DFT results

According to DFT (r2SCAN), Cd2Ga2O5 (space group R3m) has a mean atomic volume of 13 Å3/atom.
According to DFT (LDA), HfAuGa (space group F-43m) has a mean atomic volume of 19 Å3/atom.
According to DFT (r2SCAN), Ga2PAs (space group Cm) has a mean atomic volume of 21 Å3/atom.
According to DFT (r2SCAN), Sc3InSe6 (space group R3) has a mean atomic volume of 25 Å3/atom.
According to PET-OMat-S (machine-learned potential), W2C3 (space group Cmcm) has a mean atomic volume of 10 Å3/atom.
According to DFT-PBEsol, Sr3CaCu2Sb2 (space group P-4m2) has a mean atomic volume of 28 Å3/atom.
According to PET-OMat-S (machine-learned potential), CsRbZn2P2 (space group P-3m1) has a mean atomic volume of 28 Å3/atom.
According to rigid-ion Morse (force field), GeO2 (space group I41/amd) has a mean atomic volume of 10 Å3/atom. Experimentally, GeO2 (P42/mnm) has a volume of 9.26 Å³/atom (diffraction).